Simulation summary

DFT (PBEsol) gives LaB2O4Cl in P-1 a mean atomic volume of 13 Å3/atom. Experiment gives it a volume of 13.53 Å³/atom (diffraction).

r2SCAN meta-GGA predicts that a neutral silicon self-interstitial in Si5GeN8 in Pm (28-atom simulation cell) has a maximum atomic displacement in the host lattice of 0.265 Å.

DFT (PBE) predicts that HfSnO4 in P21212 has an electron effective mass m* of 0.37 mₑ.

DFT (PBE) gives a (0 1 0)-oriented RuMnO4 surface in Cmmm (6.4 Å thick) (remark: doubtful) a net magnetization of 0.2 μ_B/atom.

PET-OMAD-S (machine-learned potential) gives PbSi2C2Sn in Cm a heat of formation of 0.4 eV per atom.

DFT (PBE) predicts that a (1 0 0)-oriented YCuAs2 surface in P4/nmm (3.9 Å thick) (remark: doubtful) has a DOS within ~0.2 eV of E_F of 0.214 states/eV per atom.

DFT (PBEsol) gives ZrVF6 in I4/mmm a unit cell dimension a of 5.709 Å and a c of 8.070 Å.

DFT (PBEsol) predicts that a sulfur-on-phosphorus substitution (next to 1 Ga and 3 In) in InGaAlP3 in P3m1 (substituted fraction x = 1/12) has a calculated max. energy gap near E_F of 1.068 eV and a calculated HOMO-LUMO gap of 0.000 eV.

DFT (PBEsol) predicts that AlIn2GaO6 in R3 (remark: doubtful: it includes the strain energy of another functional's geometry) has a heat of formation of -2.0 eV per atom.

r2SCAN meta-GGA gives Na3PN2O6 in Imm2 (remark: doubtful: it includes the strain energy of another functional's geometry) a heat of formation of -1.3 eV per atom.

DFT (PBE) gives a (1 1 0)-oriented β-Co surface (6.1 Å thick) a vacuum work function of 3.5 eV. When Co (fcc, Fm-3m) is measured, the work function is 5 eV.

AM05 gives InGaS3 in Cc (remark: doubtful) a hole effective mass (harmonic mean over directions) of 0.705 mₑ.

DFT (PBE) gives a (11-20)-oriented BeSnAs2 surface in R3m (8.0 Å thick) a calculated min. direct gap of 0.505 eV.

vdW-DF-cx gives a neutral selenium vacancy defect (site 2 of 3) in Ga4TeSe3 in P3m1 (32 atoms per supercell, pure elements as reference) (remark: doubtful: it includes the strain energy of another functional's geometry) a ΔE_f of 3.0 eV.

DFT (PBE) gives a (1 0 0)-oriented tetragonal ZrO2 surface (7.2 Å thick) a specific surface energy of 0.9 J/m^2. In the lab, ZrO2 (tetragonal, P42/nmc) shows a mean surface energy of 0.9 J/m² (nanostructure, surface enthalpy, nanocrystalline samples, area from XRD crystallite size, oxide melt solution calorimetry).

PBE+D3 predicts that a freestanding sheet of InTe in R3m (N = 2 layers) has a calculated min. direct gap of 1.037 eV. Experimentally, InTe (P63/mmc) has a band gap of 1.8 eV (film, 2 layers, scanning tunnelling spectroscopy).

r2SCAN meta-GGA gives a (1 1 0)-oriented cubic GaN surface (9.7 Å thick) an ionization potential of 6.0 eV. As measured, GaN (P63mc) has an ionisation energy of 7.5 eV (p-type; sum of electron affinity and band gap).

r2SCAN meta-GGA predicts that a (11-20)-oriented W2MoN3 surface in P-6m2 (7.1 Å thick) (remark: doubtful: it includes the strain energy of another functional's geometry) has a specific surface energy of 2.0 J/m^2.

DFT (PBE) gives Mg3NP in Pnma an electron effective mass m* of 0.28 mₑ.

DFT (PBE) predicts that a (0 1 0)-oriented Pt2GeSi surface in Pmc21 (6.1 Å thick) has a specific surface energy of 1.6 J/m^2.

PET-OMat-S (machine-learned potential) predicts that a tantalum-on-hafnium substitution in HfNbN2 in P3m1 (substituted fraction x = 1/9) has an energy of substitution of 1.4 eV.

DFT (PBE) predicts that a (1 1 0)-oriented RuGe surface in Pm-3m (17.2 Å thick) has an average distance from each atom to its closest neighbor of 2.581 Å, a vertical distance between the film's topmost and bottommost nuclei of 15.22 Å and a shortest interatomic distance d_min of 2.510 Å.

HSE06@PBE predicts that SnGe2Si2 in Cm has a calculated max. energy gap near E_F of 0.757 eV and a calculated HOMO-LUMO gap of 0.757 eV.

PBE+D3(BJ) gives a (0001)-oriented α-quartz GeO2 surface (13.4 Å thick) (remark: doubtful: it includes the strain energy of another functional's geometry) a specific surface energy of 0.6 J/m^2.